{"formula": "K4MnMo4O15", "sg": "P-3", "xc": "r2SCAN+U", "Pugh ratio (K/G)": 2.20, "longitudinal wave velocity [km s⁻¹]": 4.27, "transverse speed of sound [km s⁻¹]": 2.27, "Debye velocity [km s⁻¹]": 2.54, "Debye temperature T_D [K]": 301, "minimum lattice thermal conductivity [W m⁻¹ K⁻¹]": 0.78}
{"formula": "dilead trioxide", "sg": "R3̄c", "experiment": "Pb2O3 (P21/c): volume = 15.28 Å³/atom (diffraction)", "xc": "r2SCAN", "volume per atom [Å³/atom]": 15}
{"formula": "CoRbH₃", "sg": "P6₃/mmc", "xc": "r2SCAN", "Fermi-level DOS projected onto Co 3d orbitals (per eV per Co atom)": 0.11, "Fermi-level DOS projected onto H 1s orbitals (per eV per H atom)": 0.032}
{"formula": "Al₃Ca₂Si", "sg": "R3̄m", "xc": "r2SCAN", "plasma frequency ω_p [eV]": 4.87, "rms band velocity at the Fermi level [×10⁵ m/s]": 6.93, "λ × ρ_0 [×10⁻¹⁶ Ω m²]": 15.4, "minimum plasma frequency [eV]": 4.57, "max. plasma freq. [eV]": 5.01, "resistivity scaling figure of merit ρλ for the best axis [×10⁻¹⁶ Ω m²]": 14.6}
{"formula": "Np₂PaNaO₈", "sg": "C2", "xc": "r2SCAN shifted to the HSE06 gap", "RI at 589 nm (along b)": 2.10, "refractive index at 589 nm in a direction 59° from the a axis": 2.21, "n at 589 nm along the indicatrix axis 28° from the crystallographic c axis": 2.46}
{"formula": "Pd₃RhMg₄", "sg": "R3̄m", "xc": "r2SCAN", "elastic stiffness constant C11 [GPa]": 193, "elastic stiffness constant C12 [GPa]": 74.6, "elastic stiffness constant C13 [GPa]": 65.0, "elastic stiffness constant C33 [GPa]": 203, "elastic stiffness constant C44 [GPa]": 44.9, "elastic stiffness constant C14 [GPa]": -14.9}
{"formula": "AuCuRb₂S₂", "sg": "C2/m", "xc": "r2SCAN+rVV10 shifted to the HSE06 gap", "RI at 589 nm (along b)": 1.86, "589 nm index of refraction with vibration direction approximately normal to (100)": 2.20, "n at 589 nm along the indicatrix axis 4° from the crystallographic c axis": 3.07}
{"formula": "AgBS₂O₈", "sg": "P4/ncc", "xc": "r2SCAN", "EFG V_zz (Ag) [×10²¹ V/m²]": -1.38, "asymmetry parameter of the electric field gradient at Ag": 0.00, "EFG V_zz (B) [×10²¹ V/m²]": -0.104, "asymmetry parameter of the electric field gradient at B": 0.00, "magnitude of the B quadrupole coupling constant [MHz]": 0.102, "max. NQR freq. (B) [MHz]": 0.051}
{"formula": "CaGa2O4", "sg": "Ama2", "xc": "r2SCAN", "magnitude of the Ga quadrupole coupling constant [MHz]": 16.0, "max. NQR freq. (Ga) [MHz]": 8.89}
{"formula": "Y9In3C2", "sg": "P-3m1", "xc": "r2SCAN", "mean Y Bader volume [Å^3]": 19.0, "mean In Bader volume [Å^3]": 46.7, "mean C Bader volume [Å^3]": 19.1}
{"formula": "C₁₅H₁₇F₂NO", "sg": "P1̄", "xc": "r2SCAN+rVV10", "enthalpy of formation [eV atom⁻¹]": -0.2}
{"formula": "La₃NS₃", "sg": "Pnma", "xc": "r2SCAN", "shear modulus G [GPa]": 29.0, "Young's modulus [GPa]": 74.0, "Poisson ratio": 0.27, "crystal density [g cm⁻³]": 5.14, "bulk modulus of elasticity [GPa]": 49.1, "universal anisotropy index A^U": 0.76}